Computed values

bcc V / PBEsol / volume: 13.0 Å³ per atom [experiment: volume = 13.86 Å³/atom (diffraction)]
N2 Ti1 W1 (P-6m2, No. 187) / LDA / density of states within about 0.2 eV of the Fermi level: 0.241 states/eV per atom / mean Fermi velocity: 2.398 10⁵ m/s
α-Ga2O3 / PBE / volume: 10.3 Å³ per atom [experiment: Ga2O3 (C2/m): volume = 10.44 Å³/atom (273 K, diffraction)]
Cu1 Ni1 Ru1 (P3m1, No. 156) / LDA (VWN) / theoretical band gap: 0.00 eV
rock salt SrS, at 2 GPa / PET-OMAD-S (machine-learned potential) / longitudinal speed of sound in a polycrystal: 5.250 km/s / transverse speed of sound in a polycrystal: 2.981 km/s / elastic Debye temperature: 334.5 K
C3 Ta2 Zr1 (P-3m1, No. 164) / r²SCAN / density of states within about 0.2 eV of the Fermi level: 0.275 states/eV per atom
α-AlH3, +0.75% biaxial strain in the (0001) plane / PBEsol / volume: 8.1 Å³ per atom [experiment: unstrained AlH3 (Pnnm): volume = 9.52 Å³/atom (293 K, diffraction)]
Si1 Sn1 (P-6m2, No. 187) / PBEsol (remark: without LO-TO splitting) / highest zone-center phonon frequency: 437 cm⁻¹
chalcopyrite AgAlS2 / LDA / formation energy: -0.84 eV per atom
As1 Li3 (Fm-3m, No. 225), on the lattice of Li3Sb / revPBE+D3(BJ)+SOC / hole mass (harmonic mean over directions): 0.315 m_e
Al1 B1 P2 (R3m, No. 160) / TPSS / theoretical smallest direct gap: 1.654 eV
rutile ZnF2, at 4 GPa / HSE06 / theoretical band gap: 6.10 eV [experiment: ZnF2 (P42/mnm) at ambient pressure: band gap = 7.0 eV]